First-principles data

compound & symmetry & case & method & remark & result & measured \\
\hline
GaAl & R$\bar{3}$m, rhombohedral & (10$\bar{1}$0) biaxial strain, ε = +1.5% & GGA-PBE & - & calculated density 4.546 g/cm³; ⟨d$_{NN}$⟩ 2.892 Å; d$_{min}$(Ga–first shell) 2.892 Å; longest center-to-vertex distance in the Ga coordination polyhedron 3.018 Å & - \\
Mg$_3$Zn$_5$O$_8$ & Pm, monoclinic & - & GGA-PBE & - & calculated density 4.258 g/cm³; ⟨d$_{NN}$⟩ 1.969 Å; unit cell dimension a 5.582 Å; lattice parameter b 6.580 Å; c lattice constant 5.605 Å; angle β between the conventional lattice vectors a and c 90.09 ° & - \\
half-Heusler lithium zinc phosphide & - & ε_[110] = +0.75%, uniaxial & GGA-PBEsol & - & calculated density 3.738 g/cm³; ⟨d$_{NN}$⟩ 2.456 Å; d$_{min}$(Zn–first shell) 2.455 Å; longest center-to-vertex distance in the Zn coordination polyhedron 2.467 Å; average strain perpendicular to the loading direction -0.134 % & - \\
CsGeBrCl2 & P4/mmm & - & GGA-PBEsol & - & calculated density 3.955 g/cm³; ⟨d$_{NN}$⟩ 2.852 Å; unit cell dimension a 5.216 Å; c lattice constant 5.498 Å; mean distance between the germanium site and the 6 closest atoms 2.655 Å & - \\
GeGa$_2$Te$_4$ & I$\bar{4}$m2, tetragonal & - & GGA-PBEsol & - & calculated density 6.464 g/cm³; ⟨d$_{NN}$⟩ 2.782 Å; unit cell dimension a 5.748 Å; c lattice constant 11.23 Å; mean distance between the gallium site and the 6 closest atoms 2.840 Å & - \\
α-Sn & Fd-3m & - & GGA-PBEsol & - & calculated density 5.670 g/cm³; ⟨d$_{NN}$⟩ 2.827 Å; unit cell dimension a 6.528 Å; mean distance between the tin site and the 4 closest atoms 2.827 Å & density = 5.75 g/cm³ (grey tin, 293 K), a = 6.489 Å (diamond structure) \\
BaCaTi$_2$O$_6$ & I$\bar{4}$2m, tetragonal & - & GGA-PBEsol & - & calculated density 5.126 g/cm³; ⟨d$_{NN}$⟩ 2.094 Å; unit cell dimension a 5.506 Å; c lattice constant 7.887 Å; mean distance between the barium site and the 12 closest atoms 2.774 Å & - \\
BaPbF$_2$Br$_2$ & R$\bar{3}$m, rhombohedral & - & GGA-PBE & - & calculated density 4.963 g/cm³; ⟨d$_{NN}$⟩ 2.901 Å; unit cell dimension a 4.391 Å; c lattice constant 32.61 Å; mean distance between the bromine site and the 7 closest atoms 3.482 Å & - \\
SrVP2 & I4/mmm & - & GGA-PBEsol & - & calculated density 4.403 g/cm³; ⟨d$_{NN}$⟩ 2.608 Å; unit cell dimension a 3.650 Å; c lattice constant 22.71 Å; mean radius of the first coordination shell around the phosphorus site 2.695 Å & - \\
LaZn$_3$Si$_2$ & P6/mmm, hexagonal & - & GGA-PBEsol & - & calculated density 6.169 g/cm³; ⟨d$_{NN}$⟩ 2.654 Å; unit cell dimension a 5.545 Å; c lattice constant 3.955 Å; mean distance between the zinc site and the 8 closest atoms 2.658 Å & - \\
L11 PtCo & - & - & GGA-PBEsol & not the ground state & calculated density 16.21 g/cm³; ⟨d$_{NN}$⟩ 2.608 Å; unit cell dimension a 2.673 Å; c lattice constant 12.61 Å; mean distance between the platinum site and the 12 closest atoms 2.640 Å & PtCo (P4/mmm): density = 15.5 g/cm³ \\
TiSiC$_2$ & P6$_3$mc, hexagonal & - & GGA-PBEsol & - & calculated density 3.572 g/cm³; ⟨d$_{NN}$⟩ 1.931 Å; unit cell dimension a 3.174 Å; c lattice constant 10.65 Å; mean distance between the titanium site and the 4 closest atoms 2.012 Å & - \\
In$_2$B$_5$P$_2$Sb$_5$ & Cm, monoclinic & - & GGA-PBEsol & - & calculated density 6.053 g/cm³; ⟨d$_{NN}$⟩ 2.199 Å; unit cell dimension a 16.20 Å; lattice parameter b 3.505 Å; c lattice constant 9.600 Å; angle β between the conventional lattice vectors a and c 106.1 ° & - \\
Ba$_3$SnHf$_2$O$_9$ & P4/mmm, tetragonal & - & GGA-PBEsol & - & calculated density 8.014 g/cm³; ⟨d$_{NN}$⟩ 2.238 Å; unit cell dimension a 4.153 Å; c lattice constant 12.39 Å; mean distance between the tin site and the 6 closest atoms 2.067 Å & - \\
HfTa & Cmmm & - & GGA-PBE & - & calculated density 14.87 g/cm³; ⟨d$_{NN}$⟩ 2.960 Å; unit cell dimension a 3.429 Å; lattice parameter b 4.825 Å; c lattice constant 4.853 Å; mean distance between the tantalum site and the 10 closest atoms 3.057 Å & - \\
Sr$_2$PdHgO$_4$ & P4/mmm, tetragonal & - & GGA-PBEsol & - & calculated density 6.385 g/cm³; ⟨d$_{NN}$⟩ 2.133 Å; unit cell dimension a 3.898 Å; c lattice constant 9.352 Å; mean distance between the strontium site and the 8 closest atoms 2.764 Å & - \\